* Ta5NbN6 (P-62m), (10-10) surface, 4.5 Å film: LDA (remark: doubtful: it includes the strain energy of another functional's geometry) surface formation energy 3.97 J m⁻²
* Pb3CdSeTe3 (Amm2): GGA-PBE volume per atom 34.3 Å3/atom
* SnSi2Ge3 (11-20) (P3m1, No. 156), 4.0 Å film, hydrogen-capped: r²SCAN ionization potential (IP) 5.12 eV
* cinnabar-type cadmium telluride (10-10), 5.2 Å film: GGA-PBE ionization potential (IP) 5.30 eV [measured: CdTe (F-43m): ionisation energy = 5.8 eV]
* AlBN2 (Cm): GGA-PBEsol formation energy per atom -1.12 eV per atom
* ordered TaWSe2.5Te1.5 (P3m1, No. 156), neutral antisite Te on the W sublattice (Te_{W}) (next to 6 Se), 36-atom cell, from the pure elements: optB88-vdW (remark: doubtful: it includes the strain energy of another functional's geometry) formation enthalpy 4.16 eV
* FeNiB (110) (Fmmm, No. 69), 7.1 Å film: LDA work function 4.93 eV
* HfTa2C3 (I4/mmm, No. 139): GGA-PBE density of states within about 0.2 eV of the Fermi energy 0.283 states/eV per atom
* Ge3As4 (I-43d, cubic), Ce-for-Ge substitution, substitution level 1/12: GGA-PBEsol ΔE_sub -2.31 eV
* MoWO6 (P4mm), P substituting for O (next to 1 W), under +1.5% of biaxial strain in the (001) plane, 16.7% P: LDA net spin magnetization integrated over the cell 1.075 μB, maximum site-projected spin moment 0.407 μB
* zircon-type lutetium phosphate (110), 7.2 Å film: HSE06@PBE ionization potential (IP) 8.77 eV
* ordered In0.2Ga0.8P0.6As0.4 (11-20) (R3m, No. 160), 7.9 Å film: GGA-PBEsol surface formation energy 0.70 J m⁻²
* W2MoS6 (Cm, No. 8), ultrathin sheet, 1 layer: PBE+D3(BJ) electron affinity (EA) 3.90 eV
* ordered Hf0.5Ti0.5Si2 (001) (P2/c, No. 13), 12.1 Å film: GGA-PBE work function 4.79 eV
* ilmenite sodium antimonate (R-3, No. 148): GGA-PBE volume per atom 13.6 Å3/atom [measured: volume = 12.92 Å³/atom (diffraction)]
* CdHgZnTe3 (Cm), (010) surface, 4.6 Å film: GGA-PBEsol (remark: doubtful: it includes the strain energy of another functional's geometry) surface formation energy 0.21 J m⁻²
* BaSr2Sc2S6 (I4mm, No. 107): GGA-PBE (remark: doubtful: it includes the strain energy of another functional's geometry) enthalpy of mixing ΔH_mix from the Fmmm end members Ba3Sc2S6 and Sr3Sc2S6 -3.559 meV per atom
* Ba2PtH6 (110) (Cmce, No. 64), 10.9 Å film: GGA-PBE ionization potential (IP) 3.69 eV
* NiSb3 (Im-3, No. 204), Fe atom occupying a Ni lattice site (Fe_{Ni}), 25% Fe: GGA-PBE density of states within about 0.4 eV of the Fermi energy 0.417 states/eV per atom
* rock-salt cesium hydride (Fm-3m, No. 225): HSE06@PBE calculated band gap 3.15 eV [measured: band gap = 4.4 eV (at zero pressure)]
* Mg2CdO3 (010) (Immm, No. 71), 4.4 Å film: GGA-PBEsol calculated band gap 1.76 eV
* FeSi-type OsSi (P213), (001) surface, 9.6 Å film: TPSS work function 4.85 eV
* beta-silicon nitride (0001) (P63/m, No. 176), 4.4 Å film: PBE+D3(BJ) ionization potential (IP) 5.85 eV
* InGaNAs (11-20) (R3m, No. 160), 7.1 Å film: LDA average nearest-neighbour interatomic distance 2.132 angstrom, slab thickness d between the centres of the outermost atoms 6.799 angstrom, smallest interatomic separation 1.897 angstrom
* ordered InTe0.25Se0.25S0.5 (P3m1, No. 156), P atom occupying a Se lattice site (P_{Se}), under -1.5% of biaxial strain in the (0001) plane (on the ordered crystal's own axes), 1 in 4: r2SCAN0 (remark: doubtful) net spin magnetization integrated over the cell 0.500 μB, maximum site-projected spin moment 0.088 μB
* löllingite-type ruthenium diarsenide (010), 12.3 Å film: GGA-PBEsol calculated band gap 0.27 eV [measured: bulk RuAs2 (Pnnm): band gap = 0.69 eV (powder, temperature-dependent resistivity)]
* cubic aluminum nitride (110) (F-43m, No. 216), 4.7 Å film: HSE06@PBE electron affinity (EA) 3.19 eV [measured: AlN (phase not stated): electron affinity = 1.9 eV (clean surface, approximate)]
* ordered Mg0.2Hg0.8S (11-20) (R3m, No. 160), 6.3 Å film: GGA-PBE surface formation energy 0.26 J m⁻²
* Si5C3Ge2 (R3m, No. 160): GFN1-xTB (tight binding) (remark: doubtful: it relaxed to a cell whose proportions differ from the given one's by over 8%) bulk elastic modulus 124 GPa
* CsBi (P21/c, No. 14), neutral Bi monovacancy (V_{Bi}) (site 3 of 4), 32-atom cell: PW91 (remark: doubtful) net spin magnetization integrated over the cell 0.332 μB, maximum site-projected spin moment 0.094 μB
* CoNi2Si6 (Immm, No. 71), neutral Co monovacancy (V_{Co}), 36-atom cell: GGA-PBEsol mean radial shift ⟨Δr⟩ of the defect's first neighbours (negative if inward) -0.100 angstrom, maximum change in position of a host atom 0.125 angstrom
* fcc magnesium (001), 15.8 Å film: GGA-PBE average nearest-neighbour interatomic distance 3.169 angstrom, slab thickness d between the centres of the outermost atoms 13.35 angstrom, smallest interatomic separation 3.166 angstrom